Formula	Space group	System	Theory	Remark	Result	expt.
Ga4AlN5	Cm, no. 8	-	GFN1-xTB (tight binding)	-	min. optical phonon freq. at Γ (imag. as negative) 106.4 cm^-1	-
MnFeAuAl	F-43m, no. 216	on the lattice of MnFeNiAl	hybrid DFT (HSE06)	-	net spin moment 1.25 Bohr magnetons per atom	-
WS3	P-421m	-	rev-vdW-DF2	doubtful: it includes the strain energy of another functional's geometry	ΔE (vs. P4/nmm phase) -128.0 meV per atom	-
marcasite-type OsP2	-	-	MACE-MPA-0 (machine-learned potential)	-	mean atomic volume 14.8 Å^3/atom	volume 14.45 Å³/atom (120 K, diffraction)
cubic diamond (C)	-	-1.5% biaxial strain in the (111) plane	PET-OMat-S+D3(BJ) (machine-learned potential)	-	mean atomic volume 5.5 Å^3/atom	unstrained C (Fd-3m): volume 5.67 Å³/atom (diffraction)
SnGe	P6_3mc, no. 186	-	DFT (PBE)	-	c44 24.09 GPa; ν (Hill average) 0.237; calculated Vickers hardness (empirical relation) 4.405 GPa; longitudinal sound speed in the polycrystalline material 3.994 km/s; speed of sound (shear waves, polycrystal) 2.344 km/s; Debye temperature from elastic wave velocities 249.2 K	-
thortveitite-type In2Ge2O7	C2/m	+1.6% uniaxial strain along [100]	HSE06@PBE	-	theoretical lowest direct bandgap 3.459 eV	unstrained In2Ge2O7 (C2/m): band gap 4.43 eV
GaAl5As6	Cm, no. 8	-1% uniaxial strain along [100]	DFT (PBE)	-	elastic strain energy 0.759 meV per atom; uniaxial stress σ (positive in tension) -1.003 GPa	-
BiSbS3	-	isolated sheet, +1.5% uniaxial strain in its plane, at right angles to a shortest lattice vector, other dimensions held	HSE06@PBE	doubtful	electron affinity 5.08 eV	-
MoSSe	P-6m2, no. 187	-1.5% uniaxial strain along [11-20]	r²SCAN+rVV10	-	harmonic average of the effective mass of holes over crystal directions 0.778 m_e	-
CuCoPtNi	Pmmm, no. 47	-	PET-OMat-S (machine-learned potential)	without LO-TO splitting	maximum zone-center phonon frequency (no LO-TO splitting) 235 cm^-1	-
Zr2TiPtSi4	Pm, no. 6	+1% biaxial strain in the (100) plane	CHGNet 0.3.0 (machine-learned potential)	-	mean atomic volume 16.7 Å^3/atom	-
SnGeO2S2	Cmmm, no. 65	-	r²SCAN+rVV10	doubtful	density of states N(E) averaged over approximately E_F ± 0.2 eV 0.081 states/eV per atom	-
InGaS2	P-6m2, no. 187	on the lattice of InGaSe2	rSCAN	-	theoretical lowest direct bandgap 0.901 eV	-
CoAgAl	I4mm, no. 107	-	DFT (PBEsol)	-	min. optical phonon freq. at Γ (imag. as negative) 139.1 cm^-1	-
SmCo2Ge2	I4/mmm, no. 139	-	DFT (PBEsol)	-	net spin moment 1.17 Bohr magnetons per atom	-